DFT results

formula & space group & case & method & remark & result & experimental value \\
\hline
ordered In$_{0.5}$Ga$_{0.25}$Al$_{0.25}$As & Cm & - & PET-OMAD-S (machine-learned potential) & - & formation enthalpy -0.26 eV atom⁻¹ & - \\
Sr$_{2}$HgO$_{3}$ & R$\bar{3}$m & - & GGA-PBEsol & doubtful: two programs disagree under PBEsol & average electron effective mass 0.90 m_e & - \\
tetragonal silver gallium sulfide & - & - & MACE-MPA-0 (machine-learned potential) & - & cell volume per atom 22.2 Å3/atom & volume 21.30 Å³/atom (diffraction) \\
Fe$_{2}$RuZn$_{3}$ & P4/mmm & at the lattice parameters of Fe$_{2}$RuAl$_{3}$ & GGA-PBEsol & - & mean nearest-neighbour (NN) spacing 2.494 Å; average distance from the Zn site to the atoms in its nearest-neighbour shell 2.640 Å & - \\